crystal; space group; case; method; remark; result; measured
kesterite-type ZnCu2GeTe4; -; -; HSE06; -; formation energy from the elements -0.31 eV atom⁻¹; -
Nb36CrSi23; Pmm2; -; r2SCAN; -; mean atomic volume 15.9 Å³/atom; -
Ge3Si; P-4m2; -; r2SCAN; -; formation energy from the elements 0.01 eV atom⁻¹; -
AlCuHf; No. 38; -; r2SCAN; -; formation energy from the elements -0.38 eV atom⁻¹; -
Zn2Cd2Te3Se; No. 5; -; HSE06; -; computed minimum direct energy gap 1.76 eV; -
(111)-oriented PtSrSi2 surface; No. 63; -; r2SCAN+rVV10; -; electron work function 3.85 eV; -
Au7Sr20SbO32; No. 121; -; r2SCANh; -; "computed fundamental gap including spin–orbit effects 1.02 eV; ρ 6.92 g/cm³; decomposition energy (negative if stable) 75 meV atom⁻¹"; -
AlHfRh2; No. 139; -; r2SCAN; -; formation energy from the elements -1.09 eV atom⁻¹; -
BiPbPd6; No. 123; -; r2SCAN; -; mean atomic volume 17.1 Å³/atom; -
LiAlS2; I-42d; -; r2SCAN; -; ΔE for the lowest-energy site swap of two unlike atoms 1.88 eV; -
Cd3Cs2Te4; No. 72; neutral V_Te; r2SCAN+rVV10; -; change in net spin moment caused by a single vacancy 0.00 μB; -
Zn3Ni4V; No. 139; -; r2SCAN, from the Fermi surface; -; direction-averaged plasma frequency 3.42 eV; -
SnCdAg2Se3S; No. 8; -; r2SCAN+rVV10; -; mean atomic volume 26.6 Å³/atom; -
MoInO4; No. 65; -; r2SCAN+U; -; mean atomic volume 12.1 Å³/atom; -
octalithium stannate; No. 148; -; HSE06; -; mean atomic volume 8.6 Å³/atom; volume = 8.77 Å³/atom (diffraction)
TlSeS2; No. 1; -; HSE06; -; "computed minimum direct energy gap 1.82 eV; computed fundamental gap including spin–orbit effects 1.26 eV"; -
Pt7Mg12Sr2; No. 174; -; r2SCAN; -; "ρ 7.24 g/cm³; decomposition energy (negative if stable) -4 meV atom⁻¹; atomization energy per atom 3.80 eV atom⁻¹; density of states at the Fermi energy 0.33 per eV per atom"; -
Ca3MoO6; P21/c; -; an optimally tuned hybrid (PBE-based); -; "tuned short-range exact-exchange mixing parameter 21.3 %; position variance ⟨r²⟩ − ⟨r⟩² of the tuning Wannier function 1.24 Å²"; -
ZnCd2Te3; No. 9; Sb_Te; the study of a defect (r2SCAN+rVV10, against HSE06's band edges, with one trapped carrier's self-interaction removed); -; "formation energy of the defect with the Fermi level at mid-gap, under growth conditions that favour it 0.49 eV; E_form (lowest-energy defect site, midgap EF, growth conditions favouring the defect) 0.42 eV"; -
YRu2RhB2; Cmmm; -; r2SCAN; -; magnetization M 0.00 μB per atom; -
(111)-oriented SnNbNi2 surface; No. 225; spin-unpolarized; LDA; -; electron work function 4.99 eV; -
terbium orthovanadate; No. 88; -; HSE06; 4f levels left out; computed minimum direct energy gap 4.41 eV; -
In2YS4; No. 166; -; r2SCAN+rVV10; -; "ρ 4.06 g/cm³; decomposition energy (negative if stable) 146 meV atom⁻¹; atomization energy per atom 4.34 eV atom⁻¹; density of states at the Fermi energy 0.46 per eV per atom"; -
Al3Sm5BaSi9ON20; No. 1; -; DD-RSH-CAM; 4f levels left out; computed energy gap 4.66 eV; -